Calculated properties

Compound	Space group	lab value	Theory	Result
SnCaN2	P6_3/mmc	SnCaN2 (R-3m): band gap = 2.3 eV (UV-vis diffuse reflectance)	hybrid DFT (HSE06)	calculated smallest direct band-gap energy Eg,dir 2.74 eV
LaBa3P3	R3c	-	r2SCAN+rVV10	electron DOS mass 1.17 mₑ; lightest principal electron mass 0.61 mₑ; maximum directional electron effective mass 0.81 mₑ; CB to CB+1 separation ΔE at the CBM k-point 0.00 eV; hole density-of-states effective mass 0.93 mₑ; smallest principal effective mass of holes 0.58 mₑ
GeB4O7	Pmn2_1	-	DFT (r2SCAN)	cell volume per atom 8.3 A^3/atom
AlBeB	F-43m	-	DFT (r2SCAN)	cell volume per atom 10.1 A^3/atom